ordered Ta$_{0.5}$Nb$_{0.5}$ in Cmme, (010) slab, thickness t = 4.7 Å / SevenNet-0 (machine-learned potential) / E$_{surf}$: 2.24 J/m²
C2 Na2 Pd1 in P-3m1 / r²SCAN / unit cell dimension a: 4.433 angstrom / c: 5.252 angstrom; vs measured: a = 4.464 Å (powder diffraction)
Bi1 In1 Se2 Te1 in R3m, ultrathin sheet, thickness 1 layer / HSE06 / theoretical bandgap: 0.96 eV
SnGeSSe in Pm / HSE06 / theoretical bandgap: 1.10 eV